DFT results

With r2SCAN+rVV10, we obtain for Sn3SiC2 (P3m1) (+1.2% biaxial strain in the (0001) plane) a lattice strain perpendicular to the (0001) planes of 0.016 %.
Calculations on ordered Ga$_{0.125}$Al$_{0.875}$N (P3m1) with LAK yield an electron effective mass m* of 0.36 mₑ.
With optB88-vdW, we obtain for TiHfSiN (R3m) a density of states N(E) averaged over approximately E$_F$ ± 0.2 eV of 0.546 states/eV per atom and an average v$_F$ of 4.652 10⁵ m/s.
With rVV10, we obtain for ordered W$_{0.5}$Mo$_{0.5}$Te$_2$ (P$\bar{6}$m2) a calculated band-gap energy of 0.73 eV.
Calculations on wurtzite indium monophosphide with AM05 yield a Hill-averaged shear modulus G$_H$ of 32.18 GPa, a modulus of elasticity (Hill average) of 82.63 GPa, a single-crystal elastic constant C11 of 110.3 GPa, a single-crystal elastic constant C12 of 45.79 GPa and a single-crystal elastic constant C13 of 33.88 GPa. Measurements on InP (F-43m) find a shear modulus of 34.3 GPa (isotropic average of measured elastic constants) and a Young's modulus of 95 GPa (polycrystal).
With PET-OMAD-S+D3(BJ) (machine-learned potential), we obtain for ordered CuGa$_{0.5}$Al$_{0.5}$S$_2$ (I$\bar{4}$) (+1.5% (001) biaxial strain) a total energy per atom referenced to zero strain of 2.186 meV atom⁻¹ and a mean in-plane stress (negative in compression) of 1.325 GPa.
Calculations on ThB$_6$ (thorium hexaboride) (Pm$\bar{3}$m) (+0.8% (001) biaxial strain) with MACE-MPA-0 (machine-learned potential) (remark: without LO-TO splitting) yield a maximum zone-center phonon frequency (no LO-TO splitting) of 1315 cm^-1.
Calculations on BaSrP4O12 (P2/m) (+2.25% shear strain between [100] and [010]) with PBEsol yield a mean nearest-neighbour distance of 1.807 Å, a shortest bond length from Sr to its first coordination sphere of 2.521 Å and a maximum distance from Sr to its first-shell neighbors of 2.556 Å.
Calculations on SnSiO4 (C2/m) (-2% biaxial strain in the (100) plane) with PBEsol yield a maximum distance from Sn to its first-shell neighbors of 1.937 Å and a lattice strain perpendicular to the (100) planes of 1.316 %.
Calculations on Hf5SiN8 (R-3m) with PET-OMat-S (machine-learned potential) yield a Hill-averaged shear modulus G$_H$ of 89.12 GPa, a modulus of elasticity (Hill average) of 233.9 GPa, a single-crystal elastic constant C11 of 385.7 GPa, a single-crystal elastic constant C12 of 138.1 GPa, a single-crystal elastic constant C13 of 124.6 GPa and a single-crystal elastic constant C33 of 328.9 GPa.
Calculations on ordered Ge$_{0.25}$Si$_{0.75}$ (R3m) with GW (G0W0 from PBE) yield a calculated band-gap energy of 1.07 eV.
Calculations on Bi$_2$WO$_6$ (bismuth tungsten oxide) (Aea2) (-0.8% uniaxial deformation along [001]) with PBEsol (remark: doubtful) yield an electron effective mass m* of 1.44 mₑ.
With EAM (force field), we obtain for intermetallic TiAg (P4/nmm) (lattice parameters set to TiCu values) (remark: without LO-TO splitting) a maximum zone-center phonon frequency (no LO-TO splitting) of 324 cm^-1.
With optB88-vdW, we obtain for TiNiSi-type MnNiGe (+3.6% uniaxial deformation along [010]) a net spin moment of 0.98 μ_B/atom.
Calculations on bcc elemental antimony with PBE yield a V/N of 28.0 A^3/atom. Measurements on Sb (R-3m) find a volume of 30.20 Å³/atom (diffraction).
With PBEsol, we obtain for ordered PdNi$_3$Ge$_{3.5}$Si$_{0.5}$ (Pm) a V/N of 13.7 A^3/atom.
Calculations on the lithium silver bismuth oxide LiAgBi$_2$O$_6$ (R32) with PBEsol yield a crystallographic density D$_x$ of 8.048 g/cm3, a mean nearest-neighbour distance of 2.081 Å, a unit-cell edge length a of 5.604 Å, a c lattice constant of 14.31 Å and a Bi-site bond length averaged over the 6 nearest neighbours of 2.142 Å.
Calculations on Mg3SnO4 (Cm) (on the lattice of Mg3ZnO4) with PBEsol (remark: doubtful) yield a hole eff. mass (directional harmonic avg.) of 3.977 mₑ.
Calculations on HfZrGe2O8 (Pmm2) (at 2 GPa) with PBE+D3(BJ) yield a calculated minimum direct energy gap of 1.145 eV.
With r2SCAN, we obtain for ordered Cd$_{0.5}$Hg$_{0.25}$Zn$_{0.25}$Te (P3m1) (P3m1 configuration, 40% heteroatomic pairs) a V/N of 33.7 A^3/atom.
With PBEsol, we obtain for the hafnium molybdenum nitride HfMoN$_2$ (P$\bar{3}$m1) a V/N of 10.7 A^3/atom.
Calculations on ordered Cd$_{0.625}$Zn$_{0.375}$Te (Cm) with PBE yield a V/N of 33.6 A^3/atom.
With PBEsol, we obtain for Fe$_2$S$_3$ (diiron trisulfide) (R$\bar{3}$c) (-3% uniaxial deformation along [0001]) a unit-cell edge length a of 5.807 Å, a c lattice constant of 13.30 Å, a crystallographic density D$_x$ of 5.331 g/cm3, a mean nearest-neighbour distance of 2.206 Å, a shortest bond length from S to its first coordination sphere of 2.206 Å and a maximum distance from S to its first-shell neighbors of 2.229 Å. Measurements on unstrained Fe2S3 (phase not stated) find a density of 4.3 g/cm³ (293 K).
With r2SCAN, we obtain for the sodium silver chloride NaAgCl$_2$ (P4/mmm) (+1.6% (110) biaxial strain) a calculated band-gap energy of 1.85 eV.
Calculations on rock-salt AgF (Fm-3m) (-1% biaxial strain in the (110) plane) with PBE yield an average v$_F$ of 2.136 10⁵ m/s.
With PBEsol, we obtain for CrW3C2N2 (Fmm2) a density of states N(E) averaged over approximately E$_F$ ± 0.2 eV of 0.378 states/eV per atom, a Hill-averaged shear modulus G$_H$ of 248.8 GPa, a modulus of elasticity (Hill average) of 615.8 GPa, a Poisson's ratio (Hill) of 0.237, an isotropic aggregate V$_P$ of 7.165 km s⁻¹ and a v$_t$ (polycrystal) of 4.204 km s⁻¹.
With PBEsol, we obtain for SnGeSi$_4$ (Imm2) (+1.5% (001) biaxial strain) a V/N of 23.0 A^3/atom.
Calculations on the yttrium aluminum nitride YAlN$_2$ (P3m1) with PBEsol yield an electron effective mass m* of 0.24 mₑ.
With CHGNet 0.3.0 (machine-learned potential), we obtain for the tantalum tungsten nitride TaW$_2$N$_3$ (P$\bar{6}$m2) (+1% uniaxial deformation along [0001]) a total energy per atom referenced to zero strain of 1.184 meV atom⁻¹ and a uniaxial normal stress (compression negative) of 3.432 GPa.
With MACE-MPA-0 (machine-learned potential), we obtain for the lanthanum scandium oxide La$_3$ScO$_6$ (P3m1) a formation energy from the elements of -3.52 eV per atom.
With PW91, we obtain for α-GeTe (R3m) an electron effective mass m* of 0.27 mₑ.
With PBEsol, we obtain for intermetallic PdFe (Pm$\bar{3}$m) (remark: not the ground state) a maximum atom-resolved spin moment of 3.004 Bohr magnetons. In the lab, PdFe (CuAuI type, P4/mmm) shows an ordered moment of 2.85 μB (for Fe).